DFT results

When Zn2La (Imma) is measured, the formation enthalpy is -101.1 kJ/mol (powder, 298 K, solution calorimetry in liquid tin). LDA predicts that Zn₂La (space group P6/mmm, no. 191) has a formation energy of -0.32 eV per atom.